First-principles data

| Compound | Space group | Case | expt. | Functional | Calculated energy gap [eV] |
|---|---|---|---|---|---|
| SnSi5C4Ge2 | P3m1 | -2.4% uniaxial strain along [1-100] | - | PBE | 0.0 |
| TiO2 | P42/nmc | on the lattice of HfO2 | unstrained TiO2 (phase not stated): band gap = 3.2 eV (pure) | PBE+U | 2.2 |
| Ga3InAl2Sb6 | P31m | - | - | PBEsol | 0.0 |
| As2SiWO8 | Pm | - | - | HSE06@PBE | 3.7 |
| BeBrCl | Pbam | - | - | HSE06@PBE | 6.9 |
| PbGeCTe | - | sheet, +2% biaxial strain in its plane | - | PBE | 0.0 |
| TiHfSi2 | Pmmm | - | - | SCAN | 0.0 |
| ZrSe2 | P42/nmc | - | ZrSe2 (C6 (CdI2 type), P-3m1): optical gap = 1.2 eV (298 K) | HSE06@PBE | 1.3 |
| Co4FeCrGe2 | R-3m | (0001) plane strained biaxially by -2% | - | PBEsol | 0.0 |
| Cd3Se2Te | P-3m1 | - | - | PBE+D3(BJ) | 0.0 |
| cubic perovskite RuSrO3 | - | - | RuSrO3 (Pnma): band gap = 0 eV (a metal, no gap) | HSE06+D3(BJ)-ATM | 0.0 |
| Sc2BaSi2O8 | P-3c1 | - | - | PW91 | 4.6 |